{"compound": "tetragonal Ti4Ag", "space_group": "I4/mmm", "system": "strained +3% in shear between [100] and [001]", "method": "DFT (r2SCAN)", "softest optical mode frequency at q = 0 (negative if unstable) [cm⁻¹]": 96.75}
{"compound": "trigonal Nb3Se2Te4", "space_group": "P3m1", "system": "pressure: 4 GPa", "method": "hybrid DFT (HSE06)", "calculated bandgap energy [eV]": 0.00}
{"compound": "KNaCdSiS2Se2", "space_group": "P1", "method": "AM05", "calculated bandgap energy [eV]": 1.39}
{"compound": "orthorhombic NiTiGe", "space_group": "Pnma", "system": "-1% uniaxial strain parallel to [010]", "method": "DFT (r2SCAN)", "lattice parameter a [Å]": 6.249, "b lattice parameter [Å]": 3.687, "unit-cell edge length c [Å]": 7.115, "volumetric mass density [g/cm^3]": 7.261, "mean distance to the closest neighbouring atom [Å]": 2.430, "minimum first-shell distance around Ge [Å]": 2.347, "observed": "NiTiGe (Pnma): a = 6.244, b = 3.747, c = 7.147 Å (powder, experimental cell quoted from ICSD 53862, on the paper's own axes); unstrained NiTiGe (NiTiSi type, Pnma): density = 7.11 g/cm³ (293 K, X-ray density, X-ray diffraction)"}
{"compound": "monoclinic Ga2Al2GeO8", "space_group": "C2/m", "method": "DFT (LDA)", "remark": "doubtful: it includes the strain energy of another functional's geometry", "formation energy from the elements [eV atom⁻¹]": -2.58}
{"compound": "tetragonal Ru3Nb2", "space_group": "I4/mmm", "method": "hybrid DFT (HSE06)", "calculated bandgap energy [eV]": 0.00, "observed": "Ru3Nb2 (phase not stated): band gap = 0 eV (a metal, no gap)"}
{"compound": "triclinic Mg6S2Te3Se", "space_group": "P1", "method": "DFT (r2SCAN)", "formation energy from the elements [eV atom⁻¹]": -1.30}
{"compound": "K4Br3Cl", "space_group": "Imm2", "method": "PET-OMAD-S+D3(BJ) (machine-learned potential)", "volume per atom [A^3/atom]": 39.7}